## scandium arsenate in P2/c
PBE results
volumetric mass density: 4.78 g/cc
formation energy ΔE_cp relative to the most competing phases: 83 meV/atom
crystal binding energy relative to isolated atoms: 5.40 eV per atom

## CrCa3N3 in R-3
r2SCAN results
average volume per atom: 15 Å3/atom
experiment: CrCa3N3 (Cmcm): volume = 15.72 Å³/atom (diffraction)

## BaP2O3N2 in Pmn2_1
r2SCAN results
magnetic moment per atom: 0.0 μB per atom

## bismuth oxyselenide in P-3m1
r²SCAN+D4 results
calculated E_g^dir: 2.16 eV

## alpha-NaFeO2-type HfSrN2
an optimally tuned hybrid with spin-orbit coupling results
calculated band gap: 1.0 eV

## FeNpB4 in Pbam
r2SCAN results
average volume per atom: 10 Å3/atom

## NbCrOF5 in P1
HSE06 results
calculated E_g^dir: 1.97 eV

## MgSiF6 in I4/m
HSE06 results
formation energy per atom: -3.5 eV per atom

## BaNa4P2 in R-3m
r²SCAN+rVV10 results
calculated E_g^dir: 1.46 eV

## Ti6BiSb in Pm-3
PBE results
magnetic moment per atom: 0.0 μB per atom

## YLuN2 in R-3m
HSE06 results
calculated E_g^dir: 1.57 eV

## Sn2LiAs2 in P-3m1
r2SCAN results
volumetric mass density: 5.26 g/cc
formation energy ΔE_cp relative to the most competing phases: 69 meV/atom
crystal binding energy relative to isolated atoms: 2.99 eV per atom
Fermi-level density of states: 0.38 per eV per atom

## Ti3V2Ir2Si in P-4m2
PBE results
largest local moment: 1.51 μB
magnetisation μ_0M: 0.39 T
magnitude of the spin polarization at the Fermi level: 79 %
energy of the lowest non-ferromagnetic order relative to the ferromagnetic state: 47 meV per magnetic atom

## SrCu4P2 in R-3m
r²SCAN+rVV10 results
volumetric mass density: 6.21 g/cc
crystal binding energy relative to isolated atoms: 4.12 eV per atom
Fermi-level density of states: 0.234 per eV per atom

## Bi2PbZnMg4 in R3m
r2SCAN results
magnetic moment per atom: 0.0 μB per atom

## cubic perovskite cesium germanium bromide
r²SCAN+rVV10 results
bulk elastic modulus: 28 GPa